First-principles data

## 2H-LiNbS₂ (#194)
PBEsol results
theoretical energy gap: 0.7 eV

## Zn₆S₃SeTe₂ (#25)
LDA results
formation energy per atom: -0.7 eV/atom

## beta-GaAlO₃, +2.25% shear, axes [001] and [010]
PBEsol results
theoretical E_g (direct): 3.308 eV
measured: GaAlO3 (alloy, R-3c): band gap = 6.45 eV (film, XPS energy-loss onset)

## SiO2 (P6322)
PBEsol results
cell volume per atom: 15 Å³ per atom
measured: SiO2 (P3221): volume = 12.56 Å³/atom (diffraction)

## Rb₂NiF₆ (#225), (001) biaxial strain, ε = +3%
AM05 results
energy difference ΔE with respect to the unstrained lattice: 2.679 meV per atom
mean in-plane stress (negative in compression): 0.808 GPa

## orthorhombic PtSi (#62), pressurized to 6 GPa
PBEsol results
maximum first-shell bond length around silicon: 2.818 Å
volume change: -2.802 %

## ordered Mg₀.₅Zn₀.₅GeO₃ (#146), lattice fixed to that of MgZnSn₂O₆
HSE06 results
theoretical E_g (direct): 3.617 eV

## ordered HgS₀.₆Se₀.₄ (#8)
Stillinger-Weber (force field) results
lowest Γ-point phonon frequency excluding acoustic modes (imaginary reported as negative): 50.82 1/cm

## PbWO5 (Amm2)
LDA results
remark: doubtful: it includes the strain energy of another functional's geometry
formation energy per atom: -1.8 eV/atom

## Y₂O₃ (#114), (110) biaxial strain, ε = +1.6%
r2SCAN results
out-of-plane strain normal to (110): -1.154 %

## Mg₃CdZn₂O₆ (#8), biaxially strained by +2.4% in the (001) plane, cell otherwise fixed
PBEsol results
energy difference ΔE with respect to the unstrained lattice: 11.15 meV per atom
mean in-plane stress (negative in compression): 6.152 GPa

## In2Ga5As7 (R3m), +1% biaxial strain in the (0001) plane
PET-OMAD-S (machine-learned potential) results
energy difference ΔE with respect to the unstrained lattice: 1.774 meV per atom
mean in-plane stress (negative in compression): 1.202 GPa

## WReSe₄ (#187), pressurized to 3 GPa
LDA results
density of states N(E) averaged over approximately E_F ± 0.2 eV: 0.503 states/eV per atom

## α-Li₃Sb
PET-OMat-S (machine-learned potential) results
cell volume per atom: 20 Å³ per atom
measured: volume = 19.88 Å³/atom (diffraction)

## ordered W₀.₂₅Mo₀.₇₅S₁.₅Se₀.₅ (#8), pressurized to 4 GPa
r2SCAN+D3(BJ) results
remark: doubtful
effective mass of electrons: 0.52 m₀

## AuCu₃OS (#160)
PBE+U+D3 results
remark: doubtful: it relaxed to a cell whose proportions differ from the given one's by over 8%
elastic stiffness coefficient c13: 75.95 GPa
elastic stiffness coefficient c33: 78.73 GPa
elastic stiffness coefficient c44: 2.90 GPa
ν (Hill average): 0.473
v_L (polycrystal): 3.625 km/s
polycrystalline transverse sound velocity: 0.823 km/s

## InBN₂ (#156)
PBE results
cell volume per atom: 11 Å³ per atom

## Al₂Te₃ (#146)
LDA results
effective mass of electrons: 0.15 m₀

## BaSrPb2O6 (P4/mmm)
r2SCAN results
formation energy per atom: -1.9 eV/atom

## NiCuSn₂ (#58)
PBE results
density of states N(E) averaged over approximately E_F ± 0.2 eV: 0.431 states/eV per atom

## PbSnSe₂ (#99)
LDA results
remark: doubtful: the cell is unstable against strain in DFT
elastic stiffness coefficient c11: 22.94 GPa
elastic stiffness coefficient c12: 101.8 GPa
elastic stiffness coefficient c13: 27.94 GPa
elastic stiffness coefficient c33: 43.73 GPa
elastic stiffness coefficient c44: -5.33 GPa

## Ru₂FeNi (#12)
PW91 results
theoretical energy gap: 0.0 eV

## ordered Cd₀.₅Zn₀.₅O (#166)
PBE results
remark: doubtful: the gap is so narrow that the bands may be crossed or inverted
theoretical E_g (direct): 0.074 eV

## WNb₂C₃ (#164), (0001) biaxial strain, ε = +1%
PET-OMAD-S (machine-learned potential) results
cell volume per atom: 11 Å³ per atom